Simulation summary

With HSE06@PBE, we obtain for cubic K₃MoI₆ [Fm3̄m, no. 225] (keeping the K₃MoBr₆ lattice) a maximum atom-resolved spin moment of 2.228 μ_B.
Calculations on tetragonal SnSi₃Ge₄ [P4̄m2, no. 115] with HSEsol yield a calculated Eg (direct) of 0.781 eV.
Calculations on tetragonal KTi₂CP [P4mm, no. 99] (-2.25% isotropic strain within the (110) plane) with LDA yield a cell volume per atom of 20.0 Å³ per atom.
With GGA-PBE, we obtain for B2 PdAl [Pm3̄m, no. 221] (+0.5% isotropic strain within the (110) plane) (remark: without LO-TO splitting) a highest-frequency Γ mode without LO–TO splitting of 226 cm⁻¹.
Calculations on Cd2ZrSiO6 [Fm-3m] (on the lattice of Cd2TiSiO6) with GGA-PBEsol yield an average nearest-neighbor distance of 1.923 Å and a ⟨dNN⟩ (Zr site, 6-fold coordination) of 1.984 Å.
With LDA, we obtain for monoclinic PbZnS₂ [Cm, no. 8] (+1.5% isotropic strain within the (010) plane) a calculated E_gap of 0.90 eV.
Calculations on face-centered cubic Li (+1% isotropic strain within the (111) plane) with GGA-PBEsol yield a unit-cell parameter a of 4.346 Å, a density ρ of 0.562 g/cm^3, an average nearest-neighbor distance of 3.060 Å, a minimum first-shell coordination distance d_min of Li of 3.060 Å, a distance from lithium to the furthest atom in its first coordination sphere of 3.086 Å and a lattice strain perpendicular to the (111) planes of -0.310 %. When unstrained Li (ccp, Fm-3m) is measured, the density is 0.5445 g/cm³ (78 K). When unstrained Li (γ, cF4, Fm-3m) is measured, a = 4.388 Å (cold worked below 72 K).
With GGA-PBE, we obtain for orthorhombic PbSi₂C₃ [Imm2, no. 44] (+0.8% strain applied along the [010] axis) a unit-cell parameter a of 3.278 Å, a b-axis length of 9.992 Å, a lattice parameter c of 4.692 Å, a density ρ of 6.469 g/cm^3, an average nearest-neighbor distance of 1.956 Å and a minimum first-shell coordination distance d_min of C of 1.890 Å.
Calculations on orthorhombic AgCuNiSn [Pmm2, no. 25] (+3% strain applied along the [001] axis) with PET-OMat-S (machine-learned potential) yield a cell volume per atom of 15.6 Å³ per atom.
With GGA-PBEsol, we obtain for InNbO4 [P-4m2] (at 4 GPa) a unit-cell parameter a of 3.488 Å, a lattice parameter c of 5.383 Å, a density ρ of 6.892 g/cm^3, an average nearest-neighbor distance of 2.013 Å, a minimum first-shell coordination distance d_min of Nb of 1.948 Å and a distance from niobium to the furthest atom in its first coordination sphere of 1.948 Å.
Calculations on hexagonal LiGaGe [P6₃mc, no. 186] (-2% isotropic strain within the (0001) plane) with GGA-PBEsol yield a cell volume per atom of 16.7 Å³ per atom. In the lab, unstrained LiGaGe (P63mc) shows a volume of 17.07 Å³/atom (diffraction).
With PET-OMat-S (machine-learned potential), we obtain for α-CsPbI3 [Pm-3m] (at 2 GPa) (remark: without LO-TO splitting) a highest-frequency Γ mode without LO–TO splitting of 101 cm⁻¹.
With GFN1-xTB (tight binding), we obtain for TiO2-II [Pbcn] (-2.4% biaxial strain in the (010) plane) a cell volume per atom of 8.9 Å³ per atom. As measured, unstrained TiO2 (P42/mnm) has a volume of 10.39 Å³/atom (300 K, diffraction).
Calculations on cubic Fe₃Al [Pm3̄m, no. 221] (pressurized to 12 GPa) with revTPSS (remark: doubtful: it includes the strain energy of another functional's geometry) yield an enthalpy difference with respect to the Fm3̄m structure of 12.89 meV per atom.
With r²SCAN, we obtain for a two-dimensional crystal of MoTeSe a heat of formation of -0.50 eV/atom.
Calculations on tetragonal La₂CrO₆ [I4̄2m, no. 121] (-0.5% isotropic strain within the (001) plane) with GGA-PBE yield an energy relative to the unstrained structure of 0.390 meV per atom and a ⟨σ∥⟩ (tension positive) of -0.622 GPa.